Simulation summary

compound & symmetry & case & method & remark & volume [Å³ per atom] & experimental value \\
\hline
beta-gallium(II) sulfide & - & +1.5% uniaxial strain along [0001] & r²SCAN+D3(BJ) & - & 22 & unstrained GaS (P63/mmc): volume = 21.57 Å³/atom (diffraction) \\
InScN2 & I-42d & - & revTPSS & - & 15 & - \\
Ti5Mo3 & Im-3m, cubic & - & PBEsol & - & 16 & - \\
CaMg2Pt2 & I4/mmm, tetragonal & - & SCAN & - & 20 & - \\
K2TlGaSe6 & Cm, monoclinic & - & MS1 & - & 31 & - \\
FrRbK2OI2 & I4mm & - & r²SCAN+D3(BJ) & - & 39 & - \\
AlSBr & C2/m & - & r²SCAN+rVV10 & - & 26 & - \\
RuGa2 & Fddd, orthorhombic & +2% biaxial strain in the (100) plane & HSE06 & - & 14 & - \\
Si4GeC3 & P-43m, cubic & +0.8% biaxial strain in the (001) plane & r²SCAN+D3(BJ) & - & 13 & - \\
Na3AlP2 & Ibam, orthorhombic & - & r²SCAN & - & 22 & volume = 22.63 Å³/atom (diffraction) \\
MgMn5SSe5 & Cm, monoclinic & - & SevenNet-0 (machine-learned potential) & not the ground state & 20 & - \\
Zn6S3Se2Te & P-4m2, tetragonal & - & Stillinger-Weber (force field) & - & 23 & - \\
PbGe7 & I-42m & - & r²SCAN+rVV10+SOC & - & 24 & - \\
Sc2InYN4 & P4mm, tetragonal & - & PBEsol & - & 12 & - \\
cesium hexafluoroantimonate (CsSbF6) & Fm-3m, cubic & - & HSE06 & - & 29 & CsSbF6 (R-3): volume = 18.62 Å³/atom (diffraction) \\
Cr2MoVN4 & P3m1 & +2.4% biaxial strain in the (0001) plane & r²SCAN+rVV10 & - & 9 & - \\
BaLa2SnO6 & R3, rhombohedral & +1.5% uniaxial strain along [0001] & PET-MAD-S 1.6 (machine-learned potential) & - & 17 & - \\
Rh10NiPt & I4/mmm, tetragonal & - & HSE06 & doubtful & 14 & - \\
Na2SrPbCl6 & R3, rhombohedral & - & PBEsol & - & 28 & - \\
Ca2AgIn & P4/mmm, tetragonal & - & PET-MAD-S 1.6 (machine-learned potential) & - & 27 & - \\
LaSc2In3 & P4/mmm, tetragonal & - & r²SCAN & - & 25 & - \\
wolframite-type indium vanadate & - & +3% biaxial strain in the (001) plane & r²SCAN+rVV10 & - & 11 & unstrained InVO4 (Cmcm): volume = 13.53 Å³/atom (diffraction) \\
alpha-Sn & Fd-3m & +0.8% uniaxial strain along [001] & r²SCAN & - & 36 & unstrained Sn (Fd-3m): volume = 34.19 Å³/atom (diffraction) \\
Ca3SiO & Imma, orthorhombic & -1.2% uniaxial strain along [010] & HSE06 & - & 21 & unstrained Ca3SiO (Pnma): volume = 20.98 Å³/atom (diffraction) \\